Computed values

## AlZr₃CN in P3̄m1, no. 164, Ta substitutional on Zr (Ta_Zr) (next to 3 C), site fraction 1/18
optB88-vdW results
remark: doubtful: it includes the strain energy of another functional's geometry
substitutional energy: 0.13 eV

## BiCoLa₃ in I4/mcm, no. 140, As substitutional on Bi (As_Bi), site fraction 1/6
r2SCAN meta-GGA results
ΔV_atom/V_atom: -0.674 %

## LiSb3O4Cl2 in Amm2
r2SCAN meta-GGA results
average electron effective mass: 0.57 m₀

## Ni₂SrF₆ (112̄0) surface in P3̄1m, no. 162, slab thickness = 5.2 Å
r2SCAN meta-GGA results
total magnetic moment per atom: 0.44 μ_B/atom

## palladium selenite, neutral vacancy on the Se sublattice (V_Se) in a sheet, supercell size: 40 atoms
PBEsol+SOC results
total spin moment per cell: 1.996 Bohr magnetons
largest atomic spin magnetic moment: 0.390 Bohr magnetons
maximum absolute site-resolved orbital moment m_orb: 0.049 Bohr magnetons

## Au₅Ta, (101̄0)-oriented film, ~13 Å thick ({11-20} of the parent hexagonal lattice), outermost Au replaced by Hg
rMS-RPBEl results
E_vac − EF: 4.23 eV

## TiHf₂Se₂Te₄ in C2/m, no. 12
rVV10 results
N(E) within ~0.2 eV of EF: 0.305 states/eV per atom

## InGaAs2 in R3
HSE06 hybrid DFT results
computed energy separation between the highest filled and lowest empty states: 0.089 eV

## PdPtFe₂ (110) surface in P4/mmm, no. 123, slab thickness = 3.8 Å
HISS results
remark: doubtful: the run may have ended in a false, metastable or unconverged electronic or spin state
total magnetic moment per atom: 1.90 μ_B/atom

## Ga₂CuMg₆ in P6̄2m, no. 189, neutral Ga-on-Mg antisite defect (Ga_Mg) (12-fold site), 27-atom cell, chemical potentials of the pure elements
HSE06 hybrid DFT results
remark: doubtful: it includes the strain energy of another functional's geometry
formation enthalpy: -0.14 eV

## Al₃GaW₃Ge₂ in C2, no. 5
rev-vdW-DF2 results
N(E) within ~0.4 eV of EF: 0.350 states/eV per atom

## pyrite-type PbO2 in Pa-3, Se substituting for Pb, 1 in 8
HSE06 hybrid DFT results
computed energy separation between the highest filled and lowest empty states: 0.000 eV

## beryllia (0001) surface in P6₃/m, no. 176, slab thickness = 8.3 Å
r2SCAN meta-GGA results
E_surf: 1.33 J/m2

## Ga₂MgSrBaAs₄ in Cm, no. 8
r2SCAN meta-GGA results
Sr–neighbour distance averaged over the 7 closest atoms: 3.306 angstrom
Ba–neighbour distance averaged over the 7 closest atoms: 3.360 angstrom

## hcp nickel
EAM (force field) results
cell volume per atom: 10.7 Å3/atom
measured: Ni (Fm-3m): volume = 10.94 Å³/atom (293 K, diffraction)

## Ru₂Ca₂O₇ in Imma, no. 74, neutral Ca self-interstitial (Caᵢ), supercell size: 44 atoms
r2SCAN meta-GGA results
remark: doubtful
maximum atomic displacement in the host lattice: 0.494 angstrom

## Ac₂CdO₄ in Fmmm, no. 69
HSE06 hybrid DFT results
crystal density: 8.918 g/cm³
nearest-neighbor distance averaged over all atoms: 2.228 angstrom
Cd–neighbour distance averaged over the 4 closest atoms: 2.124 angstrom

## ZnNi₂SrF₈ in Cmmm, no. 65
GGA-PBEsol results
G_VRH: 28.57 GPa
Young's modulus E in the Hill approximation: 77.81 GPa
largest atomic spin magnetic moment: 1.676 Bohr magnetons
ν_VRH: 0.362
vL (polycrystal): 5.400 km s⁻¹
polycrystalline transverse sound velocity: 2.514 km s⁻¹

## K2CdGeSe4 in I-42m
PBEsol+D3(BJ) results
remark: doubtful: it includes the strain energy of another functional's geometry
ΔEf: -0.82 eV per atom

## SbSe₂, Bi substitutional on Se (Bi_Se) (3-fold site) in a sheet, site fraction 1/48
GGA-PBEsol results
remark: doubtful
E_vac − EF: 4.86 eV

## Ag9Cu in Pmmm
EAM (force field) results
remark: without LO-TO splitting
highest Γ-point phonon frequency: 185 cm⁻¹

## RhMo (110) surface in P4/mmm, no. 123, slab thickness = 5.8 Å
HSE06 hybrid DFT results
E_vac − EF: 4.42 eV

## Ag₂Mn₂AsS₆ (110) surface in C2/m, no. 12, slab thickness = 15.2 Å
GGA-PBEsol results
remark: not the ground state
nearest-neighbor distance averaged over all atoms: 2.299 angstrom
film thickness measured between the outermost atomic centers: 13.58 angstrom
closest atom–atom distance: 2.219 angstrom

## LaAlWO6 in P312, (11-20) surface, 5.1 Å film
GGA-PBEsol results
ionization energy: 7.42 eV